With RPBE, we obtain for the (10-11) surface of BaCd2P2 [P-3m1] (3.4 Å film) an electron affinity of 2.53 eV.
Calculations on NbWMoC₃ [No. 38] with PET-OMat-S (machine-learned potential) yield a lowest optical phonon at the zone centre (negative if imaginary) of 147.9 cm⁻¹.
With HSE06@PBE, we obtain for zinc-blende ZnSe [F-43m] a calculated band gap of 2.36 eV. As measured, ZnSe (F-43m) has a band gap of 2.58 eV (sphalerite, at Γ).
With PBEsol, we obtain for NbTa2VSe8 [P-1] (remark: not the ground state) a density of states within about 0.4 eV of the Fermi level of 0.607 states/eV per atom, a spin polarisation near the Fermi level of 12.76 %, a largest spin moment on one atom of 1.343 μB and an energy of mixing from NbV3Se8 and NbTa3Se8 in the C2/m structure of 0.479 meV/atom.
Calculations on ordered In₀.₂Ga₀.₆Al₀.₂As [No. 8] with r2SCAN0 yield a calculated widest gap near the Fermi level of 1.717 eV and a calculated gap between filled and empty levels of 1.717 eV.
With PBE, we obtain for ordered PdTe₀.₂₅S₁.₇₅ [No. 146] a density of states within about 0.4 eV of the Fermi level of 0.545 states/eV per atom.
Calculations on FeNiSi₂ [No. 31] with MACE-MPA-0 (machine-learned potential) (remark: without LO-TO splitting) yield a highest zone-center phonon of 357 cm-1.
Calculations on 3C-GaP(110) surface (9.6 Å film) with PBE+D3(BJ) yield an electron affinity of 4.38 eV. As measured, it has an electron affinity of 3.45 eV (single crystal, (110) face, cleaved surface, approximate preliminary value, photoemission).
With PBE, we obtain for Nb substituting for Re in ReMoO6 [P4/nmm] (1 in 4) a lattice constant a of 5.285 Å, a lattice constant c of 8.375 Å, a mean distance from the doped site to its 6 nearest neighbours of 2.057 Å and a change in volume per atom of 6.416 %.
Calculations on alpha-GeSe [No. 62] with LDA yield a calculated smallest direct gap of 0.818 eV. Experimentally, it has a smallest direct gap of 1.21 eV (orthorhombic layered, 300 K, photoreflectance).
With PBE+D3(BJ), we obtain for ordered Sn₀.₇₅Ge₀.₂₅SSe [No. 156] an elastic constant C33 of 31.86 GPa, an elastic constant C44 of 10.50 GPa and a Poisson's ratio (Hill average) of 0.252.
Calculations on B_{Si} (4-fold site) in Si₃Se₂O₄ [No. 5] (1 in 9) with PET-OMat-S (machine-learned potential) yield a substitution energy of 1.86 eV.
Calculations on ZrSn2GeSi2N8 [Pm] with PBE (remark: doubtful: the cell and its end members may not have kept one structure) yield an energy of mixing from Sn3GeSi2N8 and Zr3GeSi2N8 in the Pm structure of -7.139 meV/atom.
Calculations on ordered In₀.₈Ga₀.₂Sb(100) surface [No. 119] (9.3 Å film) with r2SCAN yield an electron affinity of 3.98 eV.
With PBE, we obtain for ordered NiGe₀.₅Si₀.₅(100) surface [No. 31] (6.7 Å film) a density of states within about 0.2 eV of the Fermi level of 0.425 states/eV per atom.
With LDA, we obtain for a 2D sheet of CuSnO₂ [No. 99] (1 layer) a formation energy of -0.86 eV/atom.
Calculations on the (11-20) surface of δ-WN [P-6m2] (11.4 Å film) with LDA yield a work function of 4.75 eV. Measurements on WN (phase not stated) find a work function of 5 eV.
With PBEsol, we obtain for V_{Ge}⁰ (next to 4 Sn) in ordered Sn₀.₅Ge₀.₂₅Si₀.₂₅ [No. 156] (32-atom cell) a density of states within about 0.4 eV of the Fermi level of 0.268 states/eV per atom.
Calculations on Be₂AlNi₃ [No. 164] with PBE yield a formation energy of -0.48 eV/atom.
Calculations on a thin (0001)-oriented layer of Te (about 14 Å thick, with Se for the outermost Te) with HSEsol yield a calculated band gap of 0.00 eV.
Calculations on the (10-10) surface of cinnabar CdTe [P3121] (17.0 Å film) with PBE+D3 (remark: doubtful: it includes the strain energy of another functional's geometry) yield a surface energy of 0.74 J/m2.
Calculations on Sᵢ⁰ in Li₂CuS₂ [No. 25] (30-atom cell, from the pure elements) with PW91 (remark: doubtful: it includes the strain energy of another functional's geometry) yield a formation energy of 0.57 eV.
With rev-vdW-DF2, we obtain for a sheet of SnGeSe2 [Pmc21] (1 layer) (remark: doubtful) an ionization potential of 4.88 eV.
With revTPSS, we obtain for SnOS(001) surface [No. 198] (11.5 Å film) an electron affinity of 5.08 eV.
With PBEsol, we obtain for W_{Ta} (next to 3 Ag, 3 Cu and 6 Ta) in Ta₂AgCu₃ [No. 156] (12.5% W) a density of states within about 0.4 eV of the Fermi level of 0.564 states/eV per atom.
With PBE, we obtain for a 2D sheet of 1T-HfSe₂ [No. 164] (1 layer) an ionization potential of 5.48 eV.
With rigid-ion Morse (force field), we obtain for MgSiO₃ [No. 161] a volume of 8.9 Å³/atom. Measurements on MgSiO3 (Pbca) find a volume of 10.41 Å³/atom (diffraction).
Calculations on Fe₃NiP₂ [No. 31] with PET-OMat-S (machine-learned potential) yield a shear modulus (Hill average) of 83.51 GPa, a Young's modulus (Hill average) of 221.4 GPa, a Poisson's ratio (Hill average) of 0.325, a longitudinal speed of sound in a polycrystal of 6.681 km/s, a transverse speed of sound in a polycrystal of 3.400 km/s and an elastic Debye temperature of 509.4 K.
Calculations on Pt2Mo-type VNi₂(010) surface [No. 71] (7.0 Å film) with MEAM (force field) yield a surface energy of 2.53 J/m2.
Calculations on a thin (110)-oriented layer of InSb (about 11 Å thick) with PBE0@PBE yield a calculated band gap of 1.74 eV.
With rev-vdW-DF2, we obtain for C40 TaGe₂(0001) surface (13.5 Å film) a density of states within about 0.2 eV of the Fermi level of 0.637 states/eV per atom.
With PBEsol, we obtain for Pt_{In}⁰ in PtInAl [No. 119] (under +3.6% of biaxial strain in the (001) plane, 24-atom cell, from the pure elements) (remark: doubtful) a formation energy of 0.67 eV.